{"formula": "Ba2CoGa", "sg": "R3m", "case": "+1% uniaxial strain along [11-20], other dimensions held", "xc": "r2SCAN", "remark": "doubtful", "average Fermi velocity [10⁵ m/s]": 1.924}
{"formula": "BaCaNi", "sg": "No. 11", "xc": "SevenNet-0 (machine-learned potential)", "remark": "doubtful: it relaxed to a cell whose proportions differ from the given one's by over 8%", "lowest Γ-point phonon frequency excluding acoustic modes (imaginary reported as negative) [cm-1]": -68.71}
{"formula": "CrSiTe3", "sg": "R-3", "case": "+2.4% uniaxial strain along [1-100], other dimensions held", "xc": "MS1", "computed band-gap energy [eV]": 0.83, "expt.": "unstrained CrSiTe3 (layered rhombohedral R-3): band gap = 0.4 eV (single crystal, 300 K, UV-visible absorption)"}
{"formula": "MgIn2SeS3", "sg": "P1", "case": "+3.6% uniaxial strain along [100]", "xc": "PBEsol", "static dielectric constant": 9.0}
{"formula": "Cs3HF2", "sg": "No. 164", "xc": "PBEsol", "average ε_∞": 2.668, "polarization-averaged long-wavelength refractive index": 1.633, "refractive index difference n_e − n_o": -0.002}
{"formula": "LuAu2Si2", "sg": "I4/mmm", "xc": "TM", "density of states within about 0.2 eV of the Fermi energy [states/eV per atom]": 0.208}
{"formula": "Ca3CuSn2", "sg": "P4/mmm", "xc": "r2SCAN+SOC", "atomic volume [Å3/atom]": 25.9}
{"formula": "Sr2CaPbTe4", "sg": "P2/m", "case": "+1% uniaxial strain along [001]", "xc": "r2SCAN", "longest Pb bond length in the first coordination shell [angstrom]": 3.288, "avg. transverse strain ε_T [%]": -0.288}
{"formula": "InGaAl2N4", "sg": "I-42m", "case": "-1.2% biaxial strain in the (001) plane", "xc": "GW (G0W0@r2SCAN)", "computed band-gap energy [eV]": 3.35}
{"formula": "Na2MnSnI6", "sg": "No. 146", "xc": "B1WC", "atomic volume [Å3/atom]": 36.1}
{"formula": "Zn2PN3", "sg": "Cmc21", "case": "+2% uniaxial strain along [100]", "xc": "r2SCAN", "strain energy E_s [meV atom⁻¹]": 3.598, "uniaxial normal stress (compression negative) [GPa]": 5.519}
{"formula": "Ti4Co7Ni", "sg": "P2/m", "case": "at 10 GPa", "xc": "r2SCAN", "remark": "without LO-TO splitting", "highest-frequency Γ mode without LO–TO splitting [cm-1]": 422}
{"formula": "strontium dibromide", "sg": "No. 136", "xc": "HSE06", "atomic volume [Å3/atom]": 39.7, "expt.": "SrBr2 (P4/n): volume = 32.22 Å³/atom (diffraction)"}
{"formula": "AlS", "sg": "R-3m", "xc": "LDA", "lowest Γ-point phonon frequency excluding acoustic modes (imaginary reported as negative) [cm-1]": 85.85}
{"formula": "ThOHBr", "sg": "R-3m", "case": "on the lattice of ThOHCl", "xc": "HSE06+D3(BJ)", "lowest Γ-point phonon frequency excluding acoustic modes (imaginary reported as negative) [cm-1]": 70.89}
{"formula": "Ba3GeSn2O9", "sg": "No. 164", "case": "keeping the Ba3PbSn2O9 lattice", "xc": "r2SCAN", "density of states within about 0.4 eV of the Fermi energy [states/eV per atom]": 0.280}